DFT results

[HSE06 hybrid DFT] MgSnCoF6 (P312), (11-20) surface, 8.0 Å film: calculated electronic band gap = 4.76 eV
[PBEsol+DMFT] CoFeNb10 (I4/mmm, no. 139): calculated electronic band gap = 0.00 eV
[PBE0@PBE] wolframite-type magnesium tungsten oxide: calculated electronic band gap = 5.85 eV; vs lab value: band gap = 4.06 eV (wolframite, monoclinic)
[PBEsol+DMFT] AgCu2Ni (R3m, no. 160): calculated electronic band gap = 0.00 eV
[DFT (PBEsol)] Fe6CoPd5 (Immm): calculated electronic band gap = 0.00 eV
[vdW-DF-C09] As6TaW5 (Amm2, no. 38): calculated electronic band gap = 0.00 eV
[evGW0@PBEsol] Mg2Al2Se5 (P-3m1), sheet, 1 layer: calculated electronic band gap = 3.26 eV
[PBEsol+DMFT] A15 Cr3Pt: calculated electronic band gap = 0.00 eV